Computed values

With GGA-PBEsol, we obtain for a neutral native Al interstitial (Alᵢ) in In₂AlAs₃ in I4̄m2 (calculated in a cell of 30 atoms) (remark: doubtful) a net spin magnetic moment per cell of 0.400 μB and a max. atomic spin moment ms of 0.010 μB.
With SevenNet-0 (machine-learned potential), we obtain for Pb2HfZrO6 in R3m a formation energy from the elements of -2.54 eV per atom.
With GGA-PBE, we obtain for a Ru-for-Co substitution (RuCo) in CoNiSi₄ in R3̄m (sublattice concentration 1/4) (remark: doubtful: it includes the strain energy of another functional's geometry) a ΔE_sub of 0.81 eV.
With WC, we obtain for the (111) surface of fluorite-type CoSi2 in Fm-3m (18.6 Å film) (remark: doubtful: it includes the strain energy of another functional's geometry) an E_surf of 1.70 J/m^2.
Calculations on neutral antisite Al on the As sublattice (AlAs) in Al₄P₃As in Amm2 (referenced to the elemental phases, 32 atoms per supercell, biaxial ε∥ = -1% in (001)) with SevenNet-0 (machine-learned potential) yield a formation energy of 2.48 eV.
Calculations on a (100) slab of alpha-niobium subcarbide in Pnma (21.7 Å slab) with optB88-vdW (remark: doubtful: it includes the strain energy of another functional's geometry) yield an E_surf of 3.22 J/m^2.
Calculations on a (112̄0) slab of SrGaAl₂As in P3m1 (4.2 Å slab) with GGA-PBEsol yield an electron affinity χ of 3.33 eV.
Calculations on a (100) slab of Sc₂AlN₃ in C2/m (9.2 Å slab) with GGA-PBEsol yield an E_surf of 3.01 J/m^2.
Calculations on Al₃GaP₃As in Cm with PET-OMat-S (machine-learned potential) yield a mean atomic volume of 21.5 A^3/atom.
With r2SCAN+rVV10, we obtain for Cl substituting for O (next to 2 Ta and 1 W) in WTaO4 in P-421m (1 in 16) a ΔE_sub of 3.53 eV.
With GGA-PBEsol, we obtain for Si₅Ge₃ in P4̄3m a mean atomic volume of 21.1 A^3/atom.
Calculations on TaWMo₂ in P2/m with GGA-PBE (remark: doubtful: it includes the strain energy of another functional's geometry) yield a formation energy from the elements of -0.08 eV per atom.
With GGA-PBEsol, we obtain for a (100) slab of Cd₃SeTe₂ in Imm2 (4.5 Å slab) an E_surf of 0.25 J/m^2.
Calculations on ferroelectric LN in R3c with HSE06 hybrid DFT yield a computed band gap Eg of 4.97 eV. Measurements on it find an optical gap of 3.8 eV (single crystal, approximate, absorption edge at 330 nm).
Calculations on a vanadium-for-W substitution in HfWO₄ in Cmmm (sublattice concentration 1/4) with GGA-PBE (remark: doubtful: it includes the strain energy of another functional's geometry) yield a ΔE_sub of -2.45 eV.
With GGA-PBEsol, we obtain for the (10-10) surface of MgPdO2 in R-3m (4.4 Å film) an E_vac − EF of 4.90 eV.
Calculations on an Al-for-Sn substitution (AlSn) in a sheet of SnSb₂Te₄ (biaxial ε∥ = +1%, doping level 1 in 4) with GGA-PBEsol yield an E_vac − EF of 4.50 eV.
With SevenNet-l3i5+D3(BJ) (machine-learned potential), we obtain for a neutral C-site vacancy (VC) (site 2 of 3) in SnSi₅C₆ in P31m (36-atom supercell, elemental reference states) a formation energy of 3.39 eV.
With r2SCAN meta-GGA, we obtain for the (11-20) surface of wurtzite MgTe in P63mc (9.2 Å film) (remark: doubtful: it includes the strain energy of another functional's geometry) an E_surf of 0.35 J/m^2.
With SCAN, we obtain for a neutral C vacancy (next to 2 Nb and 4 Ta) in TaNb2C3 in I4/mmm (30-atom cell) a density of states within about 0.4 eV of the Fermi energy of 0.362 states/eV per atom.
Calculations on AlB₂P₂As in Imm2 with GGA-PBEsol yield a lattice parameter along the a axis of 3.413 angstrom, a b-axis lattice constant of 3.436 angstrom, a unit-cell parameter c of 15.25 angstrom, a crystallographic density Dx of 3.445 g cm⁻³, a mean NN distance of 2.079 angstrom and a minimum atomic pair distance r_min of 2.019 angstrom.
Calculations on the (001) surface of beta-PtI2 in P21/c (13.6 Å film) with HSE06@PBE yield a computed Eg (direct) of 1.373 eV.
Calculations on a neutral O vacancy (site 3 of 3) in Sn3GeO8 in Immm (24-atom cell) with HSE06@PBE yield a computed widest gap in the density of states around EF of 1.155 eV and a computed HOMO-LUMO energy gap ΔEHL of 1.155 eV.
Calculations on a (010) slab of CoNiSi₂ in Pmc2₁ (11.6 Å slab) with DFT-LDA yield a density of states within about 0.2 eV of the Fermi energy of 0.502 states/eV per atom.
With MACE-MPA-0 (machine-learned potential), we obtain for SrLa₂O₄ in Cmcm a mean atomic volume of 17.6 A^3/atom.
Calculations on InGaAl2O6 in R3 with SCAN yield a computed band gap Eg of 3.74 eV.
Calculations on a 2D sheet of Sb₂STe₂ in R3m (3-layer-thick film) with PBE+D3(BJ) (remark: doubtful) yield an E_vac − EF of 3.87 eV. Experiment gives Sb2STe2 (R-3m) a work function of 5 eV (single crystal, (0001) face, two-photon photoemission).
Calculations on a (112̄0) slab of PtNiCuAl₂ in P3m1 (6.1 Å slab) with GGA-PBE (remark: doubtful: it includes the strain energy of another functional's geometry) yield an E_surf of 1.59 J/m^2.
Calculations on a neutral As-site vacancy (VAs) in Sb₂AsS₂ in C2/m (30-atom supercell, elemental reference states) with MACE-MPA-0 (machine-learned potential) yield a formation energy of 0.94 eV.
Calculations on the (100) surface of TaMoN in P4/nmm (7.7 Å film) with optB88-vdW yield a density of states within about 0.2 eV of the Fermi energy of 0.692 states/eV per atom.
With GGA-PBE, we obtain for a 2D sheet of indium(I) iodide a lattice parameter along the a axis of 6.985 angstrom, a b-axis lattice constant of 6.994 angstrom, a mean NN distance of 3.237 angstrom, a vertical distance between the top and bottom atoms of 3.450 angstrom and a mean bond length at the In site for 5-fold coordination of 3.448 angstrom.
Calculations on a neutral Li-on-Nb antisite in Li2TaNbO6 in R3 (40-atom cell) with PW91 yield a net spin magnetic moment per cell of 4 μB and a max. atomic spin moment ms of 0.519 μB.